First-principles data

At the DFT (PBEsol) level, Al2B2N3As in Cm shows a theoretical E_gap of 0.00 eV.
According to GFN1-xTB (tight binding), ZrSi5N8 in I-4 (with the lattice vectors of GeSi5N8) has a theoretical E_gap of 1.88 eV.
According to DFT (PBEsol), Ca2SiO4 in P21/c (-4.5% uniaxial strain along [100]) has a theoretical E_gap of 4.81 eV.
According to DFT (PBE), ZrSiC2 in P63mc has a theoretical E_gap of 0.83 eV.
In experiments on SiC (P63mc), the band gap is 2.86 eV (6H, 300 K). According to HSE06@PBE, 6H-carborundum in P63mc has a theoretical E_gap of 2.93 eV.
According to SCAN, Sb8Se3Te in P3m1 (biaxially strained by -3.6% in the (0001) plane) has a theoretical E_gap of 0.00 eV.
Measurements on WO3 (P21/c) find a band gap of 2.7 eV (n-type). At the DFT-LDA level, cubic tungstia (+2% strain along the [001] axis, no transverse cell relaxation) shows a theoretical E_gap of 0.46 eV.
At the DFT (PBE) level, KRe2S6 in Fd-3m (under 8 GPa) shows a theoretical E_gap of 0.00 eV.
At the TPSS level, Ga2AlAs3 in P-4m2 shows a theoretical E_gap of 0.99 eV.
Measurements on TeO2 (P41212) find an optical gap of 3.75 eV (α). At the PBE0@PBE level, alpha-tellurium(IV) oxide shows a theoretical E_gap of 4.68 eV.
Measurements on YNbO4 (C2/c) find an optical gap of 4.4 eV (at an unstated temperature, from Tauc plots of transmittance, on a single crystal). At the PBE0@PBE level, yttrium orthoniobate (YNbO4) in P21/c shows a theoretical E_gap of 4.75 eV.
According to GFN1-xTB (tight binding), a two-dimensional structure of TaNbMo2Se8 (remark: doubtful: so small a gap may close between the k-points) has a theoretical E_gap of 0.02 eV.
At the GFN1-xTB (tight binding) level, a sheet of Nb3SnSe2S6 (+3% biaxial strain in its plane) shows a theoretical E_gap of 0.00 eV.
As measured, ZnTe (P63mc) has a band gap of 2.3 eV (nanostructure, micro-photoluminescence of single nanowires at room temperature). At the PBE0@PBE level, wurtzite ZnTe in P63mc (-1.5% biaxial strain in the (0001) plane) shows a theoretical E_gap of 2.99 eV.
According to DFT (PBEsol), KInHf2O6 in P4/mmm (under 2.5 GPa) (remark: doubtful: the gap is so narrow that the bands may be crossed or inverted) has a theoretical E_gap of 0.11 eV.
At the DFT (PBEsol) level, Sn4S2SeTe in C2/m (biaxially strained by -0.5% in the (100) plane) shows a theoretical E_gap of 0.00 eV.